Al2O3 (space group P6_3/mmc) by r²SCAN => volume 9.0 Å³/atom; vs observed: Al2O3 (R-3c): volume = 8.47 Å³/atom (300 K, diffraction)
P2Se3 (space group P-3m1) by optB88-vdW => volume 22.6 Å³/atom
SrCaZr2N4 (space group P4mm) by r²SCAN0 => volume 16.4 Å³/atom
ZrSn2O6 (space group P-31m) by PBEsol => volume 12.2 Å³/atom
Al3GaP2As2 (space group Amm2), [100] axis strained uniaxially by -1.6% by r²SCAN+D3(BJ) => volume 21.2 Å³/atom
tetragonal SrC2 (space group I4/mmm), -3% biaxial strain in the (001) plane by PBEsol => volume 17.4 Å³/atom; vs observed: unstrained SrC2 (I4/mmm): volume = 19.09 Å³/atom (diffraction)
FrOsF6 (space group R-3m), -1% biaxial strain in the (10-10) plane by PBEsol => volume 19.4 Å³/atom
Mg2SeTe (space group R-3m), [1-100] axis strained uniaxially by +0.5% by HSE06 => volume 23.2 Å³/atom
stannite Cu2CdSnS4 (space group I-42m) by PBEsol => volume 20.7 Å³/atom
CuPt-ordered GaAlAs2 (space group R3m), at p = 2 GPa by PET-OMAD-S (machine-learned potential) => volume 22.2 Å³/atom
MgSe2 (space group C2/m) by HSE03 => volume 24.7 Å³/atom
TeSe2 (space group C2) by HSE06+D3 => volume 30.4 Å³/atom
In3Al3NP5 (space group P3m1), at p = 1.5 GPa by PBEsol => volume 20.8 Å³/atom
Zr2NbRh (space group P4/mmm) by PBEsol => volume 18.3 Å³/atom
MoAlSb (space group I4mm) by PBEsol => volume 16.8 Å³/atom
Ta6Cd3Ag (space group Amm2) by r²SCAN+SOC => volume 18.6 Å³/atom